TaSi3C2Ge2 (space group P3m1) | DFT-LDA (remark: doubtful: it includes the strain energy of another functional's geometry) | heat of formation: 0.23 eV per atom
KMnCrF6 (space group Imma) | PBE+U | average volume per atom: 16.6 A^3/atom
Sc6AlInN8 (space group P2/m), -1% [010] uniaxial strain | DFT (PBE) | lattice parameter a: 5.541 angstrom | unit-cell parameter b: 3.158 angstrom | unit cell dimension c: 10.49 angstrom | mass density: 4.812 g/cm^3 | avg. NN distance r_NN: 2.214 angstrom | distance from indium to the closest atom in its first coordination shell: 2.280 angstrom
InGaAlP3 (space group P3m1), [0001]–[11-20] shear strain: +4.5% | GFN1-xTB (tight binding) | energy relative to the unstrained structure: 4.188 meV per atom | shearing stress (τ): 1.291 GPa
CaZrSi2 (space group Amm2) | DFT (PBEsol) | average volume per atom: 19.5 A^3/atom
BaSrHf2O6 (space group R3m) | DFT (PBE) | calculated energy band gap: 3.83 eV
ZrHfSi2 (space group P21/m) | DFT (PBEsol) | mean distance between the hafnium site and the 7 closest atoms: 2.748 angstrom
Sn3N4 (space group I-43d) | DFT (PBEsol) | ν_VRH: 0.277 | empirically estimated Vickers hardness: 6.053 GPa; vs experiment: Sn3N4 (γ, spinel, Fd-3m): Vickers hardness 11 GPa
Cd2ZnO3 (space group C2/m), in the Sn2ZnO3 lattice | DFT (r2SCAN) | avg. NN distance r_NN: 2.020 angstrom | mean distance between the cadmium site and the 4 closest atoms: 2.224 angstrom
HfZrTi2Ge2Si6 (space group C2) | DFT (r2SCAN) | heat of formation: -0.45 eV per atom
MoNiSi4 (space group R-3m) | DFT-LDA (remark: doubtful: it includes the strain energy of another functional's geometry) | heat of formation: -0.24 eV per atom
YGaAl2N4 (space group P3m1) | DFT-LDA | softest optical mode frequency at q = 0 (negative if unstable): 63.28 cm^-1
TaMoGeSi3 (space group Amm2), +1.5% biaxial strain in the (001) plane | DFT (PBEsol) | average volume per atom: 14.6 A^3/atom
Be8Mn4Pd (space group I4/mmm) | DFT (PBE) | lattice parameter a: 7.606 angstrom | unit cell dimension c: 4.562 angstrom
NaFeO2 (space group C2/m) | DFT (r2SCAN) (remark: doubtful) | net magnetization: 0.00 μB/atom; vs experiment: NaFeO2 (R-3m): saturation moment per atom 1.25 μB (in a saturating field, pulsed-field magnetization to 25 T)
NbV (space group Cmmm), (010)-plane biaxial strain: +2.4%, cell clamped out of plane | MACE-MPA-0 (machine-learned potential) | energy relative to the unstrained structure: 18.64 meV per atom | average in-plane normal stress (+ tensile, − compressive): 7.143 GPa